First-principles data

At the WC level, Ta$_3$VC$_4$ (tantalum vanadium carbide) [Pm-3m] (lattice parameters set to Hf$_3$VC$_4$ values) (remark: doubtful) shows a maximum site-projected spin moment of 0.000 μB.
According to r2SCAN, TaVC$_2$ (tantalum vanadium carbide) [P4/mmm] has a volume of 10.2 A^3/atom.
Experiment gives TiO2 (anatase, I41/amd) a smallest direct gap of 3.98 eV (experiment quoted from earlier work). According to PBE+D2, titanium dioxide (TiO$_2$) [P3$_2$21] has a computed direct band gap of 3.521 eV.
According to PBEsol, CdSiCS [P3m1] (uniaxial [0001] strain of -1.5%) has a min. optical phonon freq. at Γ (imag. as negative) of 75.87 cm-1.
At the WC level, ZnGa$_2$PbO$_6$ (zinc gallium lead oxide) [P-6m2] (remark: doubtful) shows a mean density of states in a window of roughly ±0.2 eV centred on E$_F$ of 0.207 states/eV per atom.
According to PBE, Li$_2$ZrMoO$_6$ (lithium zirconium molybdenum oxide) [R3] has a static ε$_r$ of 36.7.
According to r2SCAN, an atomically thin sheet of GeSSe (uniaxial ΔL/L$_0$ = +2.4% along the in-plane direction orthogonal to a shortest lattice vector) (remark: doubtful) has a conduction band minimum below the vacuum level of 5.69 eV.
According to PBE+U, Rb2KNi2F7 [I4/mmm] has a volume of 15.5 A^3/atom.